With DFT-PBE, we obtain for BaPbZr2O6 [Pmm2] (biaxially strained by +3% in the (010) plane, cell otherwise fixed) a mean NN distance of 2.192 Å, a min. Ba–1NN distance of 2.889 Å and a longest Ba–neighbour distance in the first coordination sphere of 3.252 Å.
Calculations on t-hafnia (ε_[001] = +3%, uniaxial) with DFT (LDA) yield an atomic volume of 10.8 A^3/atom. Experimentally, unstrained HfO2 (P21/c) has a volume of 11.53 Å³/atom (diffraction).
Calculations on MgZnO2 [R3m] (under biaxial strain of +2% in the (0001) plane) with DFT-PBE yield a strain component in the direction normal to (0001) of -1.339 %.
Calculations on LaBiFe2O6 [R32] with MACE-MPA-0 (machine-learned potential) yield an atomic volume of 12.5 A^3/atom.
Calculations on Ta2MoN3 [P-6] with PET-OMat-S (machine-learned potential) yield an E_f of -0.84 eV atom⁻¹.
Calculations on Nb4C3Si MAX phase with DFT-r2SCAN yield a mean density of states in a window of roughly ±0.4 eV centred on EF of 0.385 states/eV per atom.
Calculations on BaBrI [F-43m] (under an applied pressure of 8 GPa) with DFT-r2SCAN yield a lowest zone-center optical phonon frequency (negative if imaginary) of 124.1 1/cm.
With DFT-PBEsol, we obtain for PdCoNi2 [F-43m] a mean density of states in a window of roughly ±0.2 eV centred on EF of 1.364 states/eV per atom, a Fermi-surface average of vF of 2.151 10⁵ m/s, a spin polarization near EF of -74.66 % and a max. atomic spin moment ms of 1.954 Bohr magnetons.
With DFT-PBE, we obtain for body-centered cubic niobium metal an atomic volume of 18.1 A^3/atom. In experiments on Nb (Im-3m), the volume is 18.07 Å³/atom (diffraction).
With DFT-PBE, we obtain for La2Fe2In [P4/mbm] an E_f of -0.07 eV atom⁻¹.
Calculations on In3GaAl2N6 [P3m1] (+1.5% biaxial strain in the (10-10) plane) with DFT-PBEsol (remark: doubtful: the gap is so narrow that the bands may be crossed or inverted) yield a computed direct band gap of 0.093 eV.
Calculations on Co2ZrSi2 [I4/mmm] (ε_[110] = -2.25%, uniaxial) with DFT-PBEsol yield a unit cell dimension a of 3.668 Å, a unit-cell parameter c of 9.654 Å, a volumetric mass density of 6.784 g cm⁻³, a mean NN distance of 2.334 Å, a min. Co–1NN distance of 2.214 Å and a longest Co–neighbour distance in the first coordination sphere of 2.214 Å.